Simulation summary

1. CuZnS₂ in P4̄m2, No. 115, under biaxial strain of +1% in the (110) plane: SevenNet-l3i5 (machine-learned potential) atomic volume 19.0 A^3/atom
2. Ba₂Co₃O₅ in Immm, No. 71: PBE+U maximum atom-resolved spin moment 2.580 μ_B
3. ZrGeO4 in Cmmm: SCAN computed smallest direct gap 1.913 eV
4. InB3N4 in P-6m2: rev-vdW-DF2 formation energy 0.75 eV atom⁻¹
5. Cd₃In₂ in P3̄m1, No. 164, constrained to the Au₃In₂ lattice: DFT-PBE average nearest-neighbour interatomic distance 2.819 Å, mean radius of the first coordination shell around the cadmium site 2.998 Å
6. PbZrS₃ in P4mm, No. 99: GW (G0W0@LDA) computed band-gap energy 2.13 eV
7. Cs2AgSbCl6 double perovskite in Fm-3m, -1.5% biaxial strain in the (001) plane: DFT-PBEsol atomic volume 29.0 A^3/atom; vs experiment: unstrained Cs2AgSbCl6 (Fm-3m): volume = 30.32 Å³/atom (213 K, diffraction)
8. L12 ScIr₃: DFT-PBEsol C44 184.7 GPa, νH 0.298, longitudinal wave speed cL in a polycrystal 5.054 km s⁻¹, polycrystalline shear wave velocity 2.711 km s⁻¹, Debye temperature ΘD from the average sound velocity 366.9 K
9. AlCu in P63/mmc: DFT-r2SCAN DOS near EF (about ±0.2 eV) 0.406 states/eV per atom, ⟨vF⟩ 10.03 10⁵ m/s
10. ordered Sn₀.₅Ge₀.₂₅Si₀.₂₅O₂ in Cmmm, No. 65: MACE-MPA-0 (machine-learned potential) Voigt–Reuss–Hill shear modulus 116.3 GPa, Hill-averaged Young's modulus 293.7 GPa, νH 0.263, longitudinal wave speed cL in a polycrystal 7.722 km s⁻¹, polycrystalline shear wave velocity 4.381 km s⁻¹, Debye temperature ΘD from the average sound velocity 659.3 K
11. ordered W₀.₅Mo₀.₅O₃, 2D sheet: DFT-PBE (remark: doubtful) ionization potential (IP) 8.14 eV
12. YIn4N5 in I4/mmm: DFT-PBEsol C33 295.8 GPa, C44 119.2 GPa, νH 0.248, longitudinal wave speed cL in a polycrystal 6.267 km s⁻¹, polycrystalline shear wave velocity 3.626 km s⁻¹, Debye temperature ΘD from the average sound velocity 510.1 K
13. CdHg₅S₆ in C2, No. 5: PW91 directionally averaged hole effective mass (harmonic mean) 1.617 m₀
14. AlB2-type CaSi2 in P6/mmm: DFT-PBE DOS near EF (about ±0.2 eV) 0.546 states/eV per atom, C11 57.55 GPa, C12 107.2 GPa, C13 29.06 GPa, C33 83.63 GPa, C44 36.39 GPa
15. NbTi₃Si₂Ge₂ in Pmm2, No. 25, under biaxial strain of +1.6% in the (001) plane: DFT-PBEsol computed band-gap energy 0.00 eV
16. CdSiN₂ in R3m, No. 160: DFT-PBEsol crystallographic density Dx 5.766 g/cm³, average nearest-neighbour interatomic distance 1.833 Å, lattice parameter a 3.133 Å, lattice constant c 17.13 Å, average Cd-site bond length (4 nearest neighbors) 2.182 Å